Q: What does HSE06 give for discandium carbide (P-3m1, trigonal) (remark: without LO-TO splitting)?
A: The highest-frequency Γ mode without LO–TO splitting is 474 cm-1.

Q: What does PET-OMat-S (machine-learned potential) give for Lu1 Ni2 Si2 (I4/mmm, tetragonal) (uniaxially strained by -2% along [100]) (remark: without LO-TO splitting)?
A: The highest-frequency Γ mode without LO–TO splitting is 432 cm-1.

Task: estimate the r2SCAN result for Al2 Ta1 Ti3 W6 (Imm2, orthorhombic).
Answer: ρ_calc 12.80 g/cm3, mean nearest-neighbour (NN) spacing 2.665 Å, a-axis lattice constant 4.454 Å, unit-cell parameter b 9.847 Å, c-axis lattice parameter 8.764 Å and mean separation ⟨d⟩ between tantalum and its 14 closest neighbors 2.947 Å

Q: What does r2SCAN give for Nb1 Ni1 Ta2 (P4/mmm, tetragonal)?
A: The ρ_calc is 13.21 g/cm3, the mean nearest-neighbour (NN) spacing is 2.742 Å, the a-axis lattice constant is 3.252 Å, the c-axis lattice parameter is 6.100 Å and the average of the 14 shortest interatomic distances from the Nb site is 2.963 Å.

Q: What does rVV10 give for Pb2NiF6 (P-3) (on the lattice of Sn2NiF6)?
A: The largest atomic spin magnetic moment is 1.680 μB.

Task: estimate the HISS result for TiGe (P-6m2) (remark: without LO-TO splitting).
Answer: highest-frequency Γ mode without LO–TO splitting 349 cm-1

Q: What does PBEsol give for C1 F2 Y2 (P-3m1, trigonal)?
A: The lowest zone-center optical phonon frequency (negative if imaginary) is 139.7 cm-1, the average κL at room temperature is 7.548 W/(m K), the 300 K lattice thermal conductivity (LTC) transverse to the c axis is 8.991 W/(m K), the c-axis component of the lattice thermal conductivity tensor at room temperature is 4.662 W/(m K) and the orientation-averaged phonon thermal conductivity at room temperature for isotopically pure material is 7.550 W/(m K).

Task: estimate the PET-OMAD-S (machine-learned potential) result for L12 ScAl3 (Pm-3m).
Answer: bulk modulus B0 83 GPa
In experiments on it, the bulk modulus is 91.5 GPa (L12 ordered cubic, 298 K).

Task: estimate the PBEsol result for Al3 Fe2 Ru1 (P4/mmm, tetragonal).
Answer: a-axis lattice constant 2.904 Å, c-axis lattice parameter 8.626 Å, ρ_calc 6.703 g/cm3 and mean nearest-neighbour (NN) spacing 2.493 Å

Task: estimate the AFQMC result for H3 Li1 O2 (C2/m, monoclinic).
Answer: atomization energy per atom 3.770 eV/atom

Task: estimate the r2SCAN result for PdCu2 (C2/m) (at 4 GPa) (remark: without LO-TO splitting).
Answer: highest-frequency Γ mode without LO–TO splitting 256 cm-1

Q: What does PET-OMat-S (machine-learned potential) give for Al2 S1 Se3 Tl2 (P3m1, trigonal) (-3% biaxial strain in (0001), no Poisson relaxation)?
A: The lowest zone-center optical phonon frequency (negative if imaginary) is 31.66 cm-1.

Q: What does HSE06 give for Mg2GaBiO6 (R3)?
A: The volume is 11 Å³ per atom.

Task: estimate the r2SCAN result for Al3 As2 Ga3 N4 (P3m1, trigonal).
Answer: heat of formation -0.5 eV/atom

Q: What does HSE06 give for Ba2STe (P4/mmm)?
A: The theoretical lowest direct bandgap is 2.530 eV and the relative total energy (R-3m phase taken as zero) is 58.42 meV atom⁻¹.

Q: What does PBEsol give for V5Ga (Cmmm)?
A: The density of states N(E) averaged over approximately EF ± 0.2 eV is 1.002 states/eV per atom, the G_VRH is 60.99 GPa, the Hill Young's modulus EH is 164.9 GPa, the VRH Poisson's ratio is 0.352, the longitudinal sound velocity vl (polycrystalline) is 6.240 km s⁻¹ and the isotropic aggregate VS is 2.984 km s⁻¹.

Q: What does HSE06 give for C2 Cs1 F2 O6 Rb5 (Pm, monoclinic) (remark: doubtful)?
A: The directionally averaged hole effective mass (harmonic mean) is 5.471 mₑ.

Q: What does HSE06 give for Ag1 F2 Li1 (P6_3/mmc, hexagonal)?
A: The heat of formation is -2.0 eV/atom.

Q: What does r2SCAN give for Sb1 Se3 Tl3 (R3m, rhombohedral)?
A: The lowest zone-center optical phonon frequency (negative if imaginary) is 26.68 cm-1.

Q: What does HSE06 give for AuSi (Pnma) (on the lattice of AuAl) (remark: without LO-TO splitting)?
A: The highest-frequency Γ mode without LO–TO splitting is 300 cm-1.

Q: What does r2SCAN-L give for Pd3 Sn1 (Pmmn, orthorhombic)?
A: The density of states N(E) averaged over approximately EF ± 0.2 eV is 0.388 states/eV per atom.

Q: What does r2SCAN give for Li2 S1 Se5 V2 (P1, triclinic) (remark: doubtful)?
A: The directionally averaged hole effective mass (harmonic mean) is 1.418 mₑ.

Task: estimate the r2SCAN result for Cs1 Fr1 In2 S4 (C2, monoclinic).
Answer: heat of formation -1.1 eV/atom

Q: What does HSE06 give for BaMgInSn2 (I-4m2)?
A: The theoretical energy band gap is 0.0 eV.